Simulation summary

crystal  space group  system  observed  functional  remark  result
HfSiC$_{2}$  No. 186  -  -  PET-OMat-S (machine-learned potential)  -  cell volume per atom 13.4 Å^3/atom
A-type yttrium oxide  -  +2% (10-10) biaxial strain, out-of-plane dimension fixed  unstrained Y2O3 (Ia-3): highest zone-centre phonon 592 cm⁻¹ (powder, Raman)  GGA-PBEsol  without LO-TO splitting  maximum zone-center phonon frequency (no LO-TO splitting) 480 1/cm
InAl5P2As4  Pmm2  -  -  GGA-PBEsol  -  conduction-band effective mass 0.30 m_0
TaNbAs$_{2}$P$_{2}$  No. 8  uniaxially strained by +2% along [001]  -  rev-vdW-DF2  -  calculated band gap E$_{g}$ 0.00 eV
α-Sr2CrO4  I4/mmm  -  Sr2CrO4 (Pna21): volume 14.80 Å³/atom (diffraction)  GGA-PBE  -  cell volume per atom 13.2 Å^3/atom
SnPbO2  Cmc21  +1.5% biaxial strain in the (001) plane  -  vdW-DF-C09  -  conduction-band effective mass 0.23 m_0
AgAl7  R-3m  -  -  EAM (force field)  without LO-TO splitting  maximum zone-center phonon frequency (no LO-TO splitting) 300 1/cm
praseodymium ruthenium carbide PrRu3C2  P6/mmm  -  -  PET-OMat-S (machine-learned potential)  -  cell volume per atom 13.0 Å^3/atom
Ti$_{2}$CN  No. 25  under biaxial strain of +2.4% in the (100) plane  -  GGA-PBE  -  lattice parameter along the a axis 2.665 angstrom; lattice constant b 3.049 angstrom; lattice constant c 5.277 angstrom; mass per unit volume 4.715 g cm⁻³; mean nearest-neighbour distance 2.203 angstrom; smallest first-neighbour distance of nitrogen 2.197 angstrom
spinel magnesium gallate  -  -  -  PET-MAD-S 1.6+D3(BJ) (machine-learned potential)  -  cell volume per atom 10.3 Å^3/atom
intermetallic Co$_{3}$Cu$_{3}$Sn$_{2}$  No. 38  -4.5% (001) biaxial strain, out-of-plane dimension fixed  -  GGA-PBEsol  -  net spin moment 0.18 μ_B/atom
YLuPBi  R3m  -  -  MACE-MPA-0 (machine-learned potential)  -  heat of formation -1.18 eV/atom
intermetallic PtNi$_{3}$Al$_{4}$  No. 146  uniaxially strained by +0.5% along [0001]  -  GGA-PBEsol  -  ⟨ε$_{⊥}$⟩ -0.162 %
GeSb$_{2}$O$_{6}$  No. 146  -  -  HSE  -  calculated band gap E$_{g}$ 2.41 eV
CaNb2O6  Pbcn  +1.5% biaxial strain in the (001) plane, other dimensions held  -  DFT-LDA  doubtful  hole effective mass m$_{h}$* harmonically averaged over directions 2.362 m_0
vanadium monoboride  No. 225  uniaxially strained by -0.75% along [110]  unstrained VB (Cmcm): volume 9.43 Å³/atom (diffraction)  DFT-LDA  -  cell volume per atom 9.3 Å^3/atom
wurtzite indium arsenide  -  -  InAs (phase not stated): bulk modulus 57.9 GPa (293 K, from single-crystal elastic constants)  GGA-PBE  -  K$_{0}$ 48 GPa
rock-salt GaN  Fm-3m  -3% biaxial strain in the (001) plane  unstrained GaN (P63mc): volume 11.52 Å³/atom (diffraction)  SevenNet-0+D3(BJ) (machine-learned potential)  -  cell volume per atom 9.4 Å^3/atom
In$_{5}$AlP$_{6}$ (indium aluminum phosphide)  No. 8  uniaxially strained by -2% along [001]  -  MACE-MPA-0 (machine-learned potential)  -  cell volume per atom 25.4 Å^3/atom
Ge$_{4}$AlInN$_{2}$  No. 187  -  -  GGA-PBEsol  -  heat of formation 0.22 eV/atom
ScTlMo$_{2}$O$_{8}$ (scandium thallium molybdenum oxide)  No. 164  uniaxially strained by +2.4% along [0001]  -  DFT-LDA  doubtful  conduction-band effective mass 1.29 m_0
intermetallic NbRuRhCo  No. 47  under biaxial strain of +1.5% in the (001) plane  -  GGA-PBEsol  -  electronic DOS in a window of about ±0.2 eV centered on the Fermi energy 0.914 states/eV per atom; avg. Fermi velocity v$_{F}$ 3.931 10⁵ m/s; E$_{strain}$ 7.549 meV/atom; mean in-plane stress (negative in compression) 6.183 GPa
GeSiO$_{4}$  No. 216  -  -  GGA-PBEsol  -  conduction-band effective mass 0.49 m_0
intermetallic Ag$_{2}$CuSn  No. 156  -  -  PET-OMat-S (machine-learned potential)  -  lowest ω$_{opt}$(Γ) (< 0 if imaginary) 44.80 1/cm
Li$_{7}$SbO$_{6}$  No. 146  -  -  GGA-PBE  doubtful: it includes the strain energy of another functional's geometry  heat of formation -1.82 eV/atom
Al$_{4}$PAs$_{3}$  No. 38  +5.4% shear, axes [001] and [010]  -  GFN1-xTB (tight binding)  without LO-TO splitting  maximum zone-center phonon frequency (no LO-TO splitting) 401 1/cm
In$_{3}$GaSb$_{4}$ (indium gallium antimonide)  No. 215  -  -  DFT-LDA  -  lowest ω$_{opt}$(Γ) (< 0 if imaginary) 38.98 1/cm
ScAlN2  Pna21  -  -  DFT-LDA  doubtful: it relaxed to a cell whose proportions differ from the given one's by over 8%  heat of formation -1.90 eV/atom
niobium  No. 229  -  density 8.57 g/cm³ (cubic, 298 K), a = 3.3 Å (body-centred cubic, 300 K, X-ray diffraction)  GGA-PBEsol  -  mass per unit volume 8.820 g cm⁻³; mean nearest-neighbour distance 2.832 angstrom; lattice parameter along the a axis 3.271 angstrom; mean bond length between the Nb site and its 8 nearest neighbours 2.832 angstrom
AlB$_{2}$N$_{3}$  No. 8  uniaxial strain ∥ [001]: +2%, transverse dimensions constant  -  GGA-PBE  -  static dielectric constant ε$_{0}$ 8.7
α-germanium telluride  -  under biaxial strain of +1.5% in the (0001) plane  unstrained GeTe (Fm-3m): volume 26.81 Å³/atom (diffraction)  GGA-PBEsol  -  cell volume per atom 26.7 Å^3/atom
Ba$_{3}$NP  No. 221  -  -  GGA-PBEsol  without LO-TO splitting  maximum zone-center phonon frequency (no LO-TO splitting) 131 1/cm